Task: estimate the r2SCAN result for CsKScBiTe₄ [P2/m] (remark: without LO-TO splitting).
Answer: highest zone-center phonon 204 cm-1

Q: What does r2SCAN give for Ca₂Au₂AsP [P3m1] (remark: doubtful; without LO-TO splitting)?
A: The highest zone-center phonon is 223 cm-1.

When LiN3 (C2/m) is measured, the highest zone-centre phonon is 2092 cm⁻¹ (infrared-active asymmetric azide stretch).
Q: What does PBEsol give for LiN₃ [R3̄m] (remark: without LO-TO splitting)?
A: The highest zone-center phonon is 2239 cm-1.

Task: estimate the PBEsol result for TlRhF6 [R-3] (remark: without LO-TO splitting).
Answer: highest zone-center phonon 511 cm-1

Q: What does PBEsol give for TaTiMo₂ [C2/m] (remark: without LO-TO splitting)?
A: The highest zone-center phonon is 256 cm-1.

Task: estimate the PBEsol result for Sr₅AsP₇ [Cm] (remark: without LO-TO splitting).
Answer: highest zone-center phonon 438 cm-1

Q: What does PBEsol give for Co2FePd5 [I4/mmm] (remark: without LO-TO splitting)?
A: The highest zone-center phonon is 246 cm-1.

Task: estimate the r2SCAN result for SrO₃ [Aea2] (at 15 GPa) (remark: without LO-TO splitting).
Answer: highest zone-center phonon 961 cm-1

Task: estimate the SevenNet-l3i5 (machine-learned potential) result for Nb₂Os [P3̄m1] (remark: without LO-TO splitting).
Answer: highest zone-center phonon 198 cm-1

Q: What does r2SCAN give for Ga3AlN2Sb2 [Cmm2] (on the lattice of Ga3AlN2As2) (remark: without LO-TO splitting)?
A: The highest zone-center phonon is 640 cm-1.

Task: estimate the r2SCAN result for TaV₂C₂ [Immm] (remark: without LO-TO splitting).
Answer: highest zone-center phonon 716 cm-1

Q: What does PET-OMat-S (machine-learned potential) give for hcp Fe (remark: without LO-TO splitting)?
A: The highest zone-center phonon is 294 cm-1.

Q: What does PET-MAD-S 1.6 (machine-learned potential) give for BeZn₃STe₃ [R3m] (remark: without LO-TO splitting)?
A: The highest zone-center phonon is 434 cm-1.

Q: What does r2SCAN give for Sc₂GaN₃ [I4/mmm] (at 9 GPa) (remark: without LO-TO splitting)?
A: The highest zone-center phonon is 703 cm-1.

Q: What does PBEsol give for TaSi₄C₅ [P3m1] (remark: without LO-TO splitting)?
A: The highest zone-center phonon is 865 cm-1.

Task: estimate the SevenNet-0 (machine-learned potential) result for BaGeP₂ [I4̄2d] (remark: without LO-TO splitting).
Answer: highest zone-center phonon 289 cm-1